DFT results

Within DFT (PBEsol), ferroelectric LiTaO3 is found to have an energy of formation of -2.76 eV/atom. In experiments on LiTaO3 (R3c), the formation enthalpy is -1416 kJ/mol (rhombohedral, powder, 298 K, oxide melt solution calorimetry with thermochemical cycle). Al3As2P (Cmc21) was studied in r2SCAN meta-GGA (remark: doubtful: it includes the strain energy of another functional's geometry), where its energy of formation equals -0.67 eV/atom. AlGaO3 (Cm) was studied in DFT (PBEsol), where its energy of formation equals -2.53 eV/atom. CoCrSi2 (P2_1) was studied in MACE-MPA-0 (machine-learned potential), where its energy of formation equals -0.42 eV/atom. Within PET-OMat-S (machine-learned potential), an atomically thin sheet of 2H-MoTe2 (1 layer) (remark: doubtful: it includes the strain energy of another functional's geometry) is found to have an energy of formation of -0.28 eV/atom. Within PET-OMat-S (machine-learned potential), TiSe (P6_3/mmc) is found to have an energy of formation of -1.09 eV/atom. As measured, TiSe (phase not stated) has a formation enthalpy of -222 kJ/mol (298.15 K, provisional value, uncertainty 42 kJ/mol, phase homogeneity range uncertain, calorimetry). A sheet of Sn2GeSe6 was studied in DFT-LDA (remark: doubtful: it includes the strain energy of another functional's geometry), where its energy of formation equals -0.19 eV/atom. Within PBE+D3(BJ), wurtzite ZnO (P6_3mc) (remark: doubtful: it includes the strain energy of another functional's geometry) is found to have an energy of formation of -1.43 eV/atom. Experimentally, ZnO (P63mc) has a formation enthalpy of -348.3 kJ/mol, or -1.805 eV/atom (zincite, 298 K).